Simulation summary

Task: estimate the PET-OMAD-S (machine-learned potential) result for cubic NbIr₃ (Pm3̄m).
Answer: ν (Hill average) 0.240, speed of sound (longitudinal, polycrystalline) 5.428 km s⁻¹, shear sound speed (polycrystalline) 3.174 km s⁻¹ and θD from the mean sound velocity 428.3 K

Task: estimate the PET-OMAD-S (machine-learned potential) result for B2 ScRu.
Answer: ν (Hill average) 0.345, speed of sound (longitudinal, polycrystalline) 5.190 km s⁻¹, shear sound speed (polycrystalline) 2.525 km s⁻¹ and θD from the mean sound velocity 336.3 K

Task: estimate the LDA result for rock salt BaO (at p = 3 GPa).
Answer: ν (Hill average) 0.314, speed of sound (longitudinal, polycrystalline) 4.923 km s⁻¹, shear sound speed (polycrystalline) 2.566 km s⁻¹ and θD from the mean sound velocity 316.6 K
As measured, BaO (NaCl structure, Fm-3m) at ambient pressure has a Debye temperature of 291 K (from elastic constants, from measured elastic constants). As measured, BaO (rock salt, Fm-3m) at ambient pressure has a Poisson's ratio of 0.256 (single crystal, 298 K, Hill average from single-crystal constants, ultrasonic pulse), a longitudinal speed of sound of 4.489 km/s (280 K, adiabatic, Hill average of single-crystal constants, ultrasonic pulse) and a transverse speed of sound of 2.43 km/s (298 K, adiabatic, Hill average of single-crystal constants, ultrasonic pulse).

Q: What does r2SCAN give for cubic WV₂ (Fd3̄m)?
A: The ν (Hill average) is 0.322, the speed of sound (longitudinal, polycrystalline) is 5.831 km s⁻¹, the shear sound speed (polycrystalline) is 2.991 km s⁻¹ and the θD from the mean sound velocity is 413.2 K.

Q: What does PBEsol give for B1 KI (at p = 4 GPa)?
A: The ν (Hill average) is 0.368.
As measured, KI (Fm-3m) at ambient pressure has a Poisson's ratio of 0.265 (298.15 K).

Q: What does PBEsol give for HfAu2Zn (Fm-3m)?
A: The ν (Hill average) is 0.431.

Task: estimate the PBEsol result for 3C-SiC (F4̄3m).
Answer: ν (Hill average) 0.171, Vickers hardness (empirical model) 28.27 GPa, speed of sound (longitudinal, polycrystalline) 12.10 km s⁻¹, shear sound speed (polycrystalline) 7.622 km s⁻¹ and θD from the mean sound velocity 1147 K
In the lab, it shows a Poisson's ratio of 0.192 (β, ZnS type), a microindentation hardness of 2500 kgf/mm², or 24.52 GPa (β, cubic), a longitudinal speed of sound of 11.2 km/s (cubic) and a Debye temperature of 1200 K (3C). In the lab, SiC (phase not stated) shows a transverse speed of sound of 7640 m/s (ceramic, density 3.1 g/cm3, acoustic microscopy pulse echo).

Task: estimate the PBEsol result for cubic BAs (F4̄3m).
Answer: ν (Hill average) 0.152, speed of sound (longitudinal, polycrystalline) 7.719 km s⁻¹, shear sound speed (polycrystalline) 4.946 km s⁻¹ and θD from the mean sound velocity 677.1 K
In the lab, it shows a Poisson's ratio of 0.22 (cubic) and a Debye temperature of 800 K (zincblende).